fcc platinum / r²SCAN / unit cell dimension a: 3.944 Å [measured: a = 3.92 Å (fcc)]
SnGeO4, (001) film, about 8 Å thick ({101} on the underlying tetragonal axes) / GGA-PBEsol / unit cell dimension a: 4.637 Å / b lattice parameter: 5.473 Å / nearest-neighbor distance averaged over all atoms: 1.886 Å / vertical distance between the top and bottom atoms: 6.757 Å
LiFeO2 [I41/amd] / GGA-PBEsol / unit cell dimension a: 3.990 Å / c: 8.167 Å / density: 4.842 g/cm3 / nearest-neighbor distance averaged over all atoms: 1.971 Å / shortest nearest-neighbor distance: 1.963 Å [measured: a = 4.047, c = 8.749 Å (X-ray powder diffraction); LiFeO2 (cubic, Fm-3m): density 4.368 g/cm³ (single crystal)]
monoclinic ScVAs2Cl2 [Pm, #6] / PBE+D3(BJ) / unit cell dimension a: 6.020 Å / b lattice parameter: 3.449 Å / c: 6.131 Å / density: 4.130 g/cm3 / nearest-neighbor distance averaged over all atoms: 2.426 Å / cell angle beta (conventional cell): 90.77 °